Simulation summary

With DFT-PBEsol, we obtain for ordered Ta₀.₅Nb₀.₅N (space group Imm2) (+1.6% biaxial strain in the (001) plane) an atomic volume of 10.9 Å³/atom. With DFT (LDA), we obtain for Al3N2P (space group P3m1) an atomic volume of 12.9 Å³/atom. Calculations on intermetallic ZnSnBi₂ (space group R3m) with DFT-PBEsol yield an atomic volume of 33.8 Å³/atom. With DFT-PBEsol, we obtain for HfZr₂WBr₁₂ (hafnium zirconium tungsten bromide) (space group R-3m) an atomic volume of 34.6 Å³/atom. Calculations on Cs₂Rb₂Cl₃Br (space group P4mm) (+1.6% biaxial strain in the (100) plane) with PET-MAD-S 1.6 (machine-learned potential) yield an atomic volume of 34.9 Å³/atom. Calculations on intermetallic Lu₄Cr₃Ga₁₆ (space group P4/mmm) with DFT-PBE yield an atomic volume of 18.2 Å³/atom. With rev-vdW-DF2, we obtain for ZrWO₅ (zirconium tungsten oxide) (space group Pm) (+1% biaxial strain in the (001) plane) an atomic volume of 13.8 Å³/atom. Calculations on 27R-silicon carbide (space group R3m) with PET-MAD-S 1.6 (machine-learned potential) yield an atomic volume of 10.4 Å³/atom. Experimentally, it has a volume of 10.34 Å³/atom (27-layer polytype, diffraction). With DFT-PBEsol, we obtain for rock-salt tantalum carbide an atomic volume of 10.9 Å³/atom. When it is measured, the volume is 11.04 Å³/atom (diffraction). With rigid-ion Morse (force field), we obtain for normal spinel Mg2TiO4 (space group Fd-3m) an atomic volume of 10.8 Å³/atom. Calculations on intermetallic MnFe₃Ni₄ (space group P2/m) (-1.5% biaxial strain in the (001) plane) with MEAM (force field) yield an atomic volume of 11.3 Å³/atom. Calculations on gamma-InSe (space group R3m) (+3% uniaxial strain along [0001]) with PET-OMat-S+D3(BJ) (machine-learned potential) yield an atomic volume of 29.9 Å³/atom.